DFT results

Na5UO2(HSO4)(SO4)3·H2O [P-1] by HSE06 → calculated VBM–CBM gap 3.95 eV
LuAg8Zn16Al7O32 [I-42m] by r2SCANh → calculated VBM–CBM gap 1.56 eV
Mo<sub>3</sub>CsTe<sub>3</sub> [P6<sub>3</sub>/m] by r2SCAN+rVV10 → calculated VBM–CBM gap 0.00 eV
Mo<sub>2</sub>HfO<sub>8</sub> [C2/m] by G0W0 with spin-orbit coupling → calculated VBM–CBM gap 5.05 eV
YAlGeO5 [Pbam] by DD-RSH-CAM with spin-orbit coupling → calculated VBM–CBM gap 7.67 eV
wurtzite LiBr by HSE06+D3 → calculated VBM–CBM gap 6.35 eV [experimental value: LiBr (Fm-3m): optical gap = 7.2 eV (lowest absorption peak)]
1T-NbTe<sub>2</sub>, non-spin-polarized by r2SCAN+D4 → calculated VBM–CBM gap 0.00 eV [experimental value: NbTe2 (C2/m): band gap = 0 eV (a metal, no gap)]
RhBaAs [P2<sub>1</sub>3] by r2SCAN → calculated VBM–CBM gap 0.00 eV
MgLi<sub>2</sub>SiO<sub>4</sub> [Pc] by HSE06 → calculated VBM–CBM gap 6.90 eV
TbSbTe [P4/nmm] by r2SCAN+rVV10 (remark: 4f levels left out) → calculated VBM–CBM gap 0.00 eV
Bi<sub>7</sub>Se<sub>10</sub> [R3], non-spin-polarized by r2SCAN+rVV10 → calculated VBM–CBM gap 0.55 eV
RbGeI<sub>3</sub> [Pm-3m] by G0W0 with spin-orbit coupling → calculated VBM–CBM gap 0.65 eV